Computed values

Q: What does GGA-PBE give for tetragonal ordered In<sub>0.5</sub>Ga<sub>0.5</sub>P (space group P-4m2) (at the lattice parameters of InGaAs<sub>2</sub>)?
A: The bulk modulus B is 31 GPa.

Experimentally, unstrained CuGaS2 (chalcopyrite, I-42d) has a band gap of 2.5 eV (298 K).
Q: What does GGA-PBEsol give for trigonal CuGaS<sub>2</sub> (copper gallium sulfide) (space group P3m1) ((0001) biaxial strain, ε = +2%)?
A: The calculated E<sub>gap</sub> is 0.00 eV.

Q: What does LDA give for cubic ordered Al<sub>0.75</sub>In<sub>0.25</sub>P (space group P-43m)?
A: The formation energy from the elements is -0.53 eV/atom.

Task: estimate the GGA-PBEsol result for trigonal Mg<sub>3</sub>CdZn<sub>2</sub>S<sub>6</sub> (magnesium cadmium zinc sulfide) (space group P3m1).
Answer: harmonic mean of the directional hole effective masses 0.601 m_e

In the lab, TiO2 (P42/mnm) shows a volume of 10.38 Å³/atom (diffraction).
Task: estimate the r²SCAN result for TiO2-II (space group Pbcn).
Answer: average volume per atom 10.3 A^3/atom

Task: estimate the WC result for PdNiIn3 (space group P3m1) (+0.75% uniaxial strain along [11-20]).
Answer: DOS within ~0.2 eV of E<sub>F</sub> 0.309 states/eV per atom

Task: estimate the GGA-PBE result for InAl3O6 (space group R3).
Answer: harmonic mean of the directional hole effective masses 2.177 m_e

Q: What does EAM (force field) give for AgNi2Al (space group P3m1) (-3.6% biaxial strain in the (10-10) plane, other dimensions held)?
A: The strain-induced change in total energy is 29.63 meV per atom and the mean in-plane stress σ<sub>∥</sub> (positive = tensile) is -9.771 GPa.

Q: What does r2SCAN+D3(BJ) give for trigonal AlBN<sub>2</sub> (space group P-3m1) (under an applied pressure of 3 GPa)?
A: The calculated lowest direct bandgap is 2.225 eV.

Task: estimate the SevenNet-0 (machine-learned potential) result for monoclinic Pt<sub>2</sub>Ni<sub>2</sub>GeSi<sub>3</sub> (space group Pm) ((001) biaxial strain, ε = +1.6%).
Answer: average volume per atom 14.4 A^3/atom

Q: What does LDA give for hexagonal intermetallic Na<sub>2</sub>Pt (space group P6<sub>3</sub>/mmc) ((10-10) biaxial strain, ε = +1.5%)?
A: The strain-induced change in total energy is 1.500 meV per atom and the mean in-plane stress σ<sub>∥</sub> (positive = tensile) is 0.899 GPa.

Q: What does vdW-DF-cx give for monoclinic SnPtS<sub>4</sub> (tin platinum sulfide) (space group P2/m) (under an applied pressure of 4 GPa) (remark: doubtful: the gap is so narrow that the bands may be crossed or inverted)?
A: The calculated lowest direct bandgap is 0.325 eV.

Task: estimate the GGA-PBE result for tetragonal ordered Cd<sub>0.5</sub>Zn<sub>0.5</sub>Te (space group P-4m2) ((001) biaxial strain, ε = -3%).
Answer: cell parameter a 4.374 Å, c 6.665 Å, density ρ 5.639 g/cc, avg. NN distance r<sub>NN</sub> 2.711 Å, shortest Cd–neighbor distance in the first coordination shell 2.831 Å and d<sub>max</sub> from Cd to its first coordination shell 2.831 Å

Q: What does rev-vdW-DF2 give for MoW3S6Se2 (space group Cm) (+1.6% uniaxial strain along [001], other dimensions held) (remark: doubtful)?
A: The electron band mass is 0.56 m_e.

Task: estimate the GGA-PBE result for orthorhombic In<sub>3</sub>Al<sub>2</sub>P<sub>2</sub>Sb<sub>3</sub> (space group Imm2) (remark: doubtful: the gap is so narrow that the bands may be crossed or inverted).
Answer: calculated E<sub>gap</sub> 0.09 eV

Q: What does GGA-PBEsol give for orthorhombic KLaTi<sub>2</sub>O<sub>6</sub> (potassium lanthanum titanium oxide) (space group Amm2) ([100] axis strained uniaxially by +2%)?
A: The average volume per atom is 11.9 A^3/atom.

Q: What does PET-OMat-S (machine-learned potential) give for Si3C2Ge (space group Imm2)?
A: The average volume per atom is 13.3 A^3/atom.

Experimentally, MoN (P63mc) has a volume of 10.01 Å³/atom (diffraction).
Task: estimate the GGA-PBEsol result for delta-MoN (space group P6<sub>3</sub>mc).
Answer: average volume per atom 9.8 A^3/atom

Task: estimate the LAK result for tetragonal Hf<sub>2</sub>SnSiO<sub>8</sub> (space group I-4m2) (remark: doubtful).
Answer: harmonic mean of the directional hole effective masses 3.917 m_e

As measured, TlBiS2 (R-3m) has a band gap of 0.4 eV.
Task: estimate the GGA-PBE result for rhombohedral TlBiS<sub>2</sub> (thallium bismuth sulfide) (space group R-3m).
Answer: calculated E<sub>gap</sub> 0.50 eV

In the lab, unstrained CrSi2 (C40, P6222) shows a hole mass of 5 m_e (density-of-states, approximate).
Q: What does rSCAN give for hexagonal CrSi<sub>2</sub> ([0001] axis strained uniaxially by +1.2%)?
A: The harmonic mean of the directional hole effective masses is 1.161 m_e, the strain-induced change in total energy is 1.885 meV per atom and the tension-positive uniaxial stress is 4.482 GPa.

Task: estimate the LDA result for hexagonal WS<sub>2</sub> (tungsten sulfide) (space group P6<sub>3</sub>/mmc) (uniaxially strained by +1.5% along [1-100], zero transverse strain) (remark: doubtful).
Answer: electron band mass 0.52 m_e

Q: What does PBE+D3(BJ) give for MoReS4 (space group P-3m1)?
A: The DOS within ~0.4 eV of E<sub>F</sub> is 0.461 states/eV per atom.

Task: estimate the GGA-PBEsol result for hexagonal TiSiO<sub>4</sub> (space group P-6m2).
Answer: calculated lowest direct bandgap 4.117 eV

Q: What does GGA-PBEsol give for PtNiSi2 (space group Pmn21) (+0.75% uniaxial strain along [010])?
A: The cell parameter a is 3.487 Å, the unit-cell parameter b is 5.380 Å, the c is 5.746 Å, the density ρ is 9.549 g/cc, the avg. NN distance r<sub>NN</sub> is 2.345 Å and the shortest Ni–neighbor distance in the first coordination shell is 2.346 Å.

Task: estimate the GGA-PBEsol result for In3Ga2N5 (space group Cm).
Answer: cell parameter a 11.27 Å, unit-cell parameter b 3.373 Å, c 8.301 Å, density ρ 6.704 g/cc, avg. NN distance r<sub>NN</sub> 2.007 Å and angle β between the conventional lattice vectors a and c 119.6 degrees

Q: What does GGA-PBEsol give for tetragonal CoNiSi<sub>4</sub> (cobalt nickel silicide) (space group P4/mmm) (under an applied pressure of 6 GPa)?
A: The calculated E<sub>gap</sub> is 0.00 eV.

Q: What does GGA-PBEsol give for Ti3Ru2Al3 (space group Pmm2) (-1.6% uniaxial strain along [100])?
A: The DOS within ~0.2 eV of E<sub>F</sub> is 0.800 states/eV per atom and the maximum local spin moment is 0.000 μB.

Task: estimate the LDA (VWN) result for SrCaAl2O6 (space group P4/mmm) (+1.5% uniaxial strain along [001]).
Answer: DOS within ~0.2 eV of E<sub>F</sub> 0.647 states/eV per atom

Task: estimate the MACE-MPA-0 (machine-learned potential) result for ZrRuN (space group Pmn21).
Answer: Voigt–Reuss–Hill shear modulus 47.52 GPa, Young's modulus (Voigt–Reuss–Hill average) 130.3 GPa, Poisson's ratio from the Hill-averaged bulk and shear moduli 0.372, speed of sound (longitudinal, polycrystalline) 5.207 km s⁻¹, speed of sound (shear waves, polycrystal) 2.354 km s⁻¹ and elastic-constant Debye temperature T<sub>D</sub> 333.4 K

Q: What does SevenNet-l3i5+D3(BJ) (machine-learned potential) give for SnSi2O6 (space group C2)?
A: The average volume per atom is 13.9 A^3/atom.

Q: What does GGA-PBEsol give for hexagonal LaZn<sub>3</sub>Si<sub>2</sub> (lanthanum zinc silicide) (space group P6/mmm) (initially P63/m)?
A: The DOS within ~0.4 eV of E<sub>F</sub> is 0.440 states/eV per atom and the total energy with respect to the P6/mmm structure is 2.72 meV per atom.